ordered Ga<sub>0.4</sub>Al<sub>0.6</sub>P in No. 44 by HSE06@PBE -> calculated band gap 2.29 eV
rock-salt LuS by DFT (r2SCAN) -> energy of formation -2.13 eV/atom; vs expt.: formation enthalpy = -416.6 kJ/mol (powder, 298 K, Knudsen effusion mass spectrometry with Gibbs-Duhem integration)
Ga<sub>4</sub>Tl<sub>4</sub>SSe<sub>7</sub> in No. 6 by rev-vdW-DF2 -> volume 27.5 Å³/atom
anatase-type SnO<sub>2</sub> by DFT (LDA) (remark: without LO-TO splitting) -> top optical phonon 748 cm-1; vs expt.: SnO2 (rutile, P42/mnm): highest zone-centre phonon = 779.2 cm⁻¹ (powder, Raman)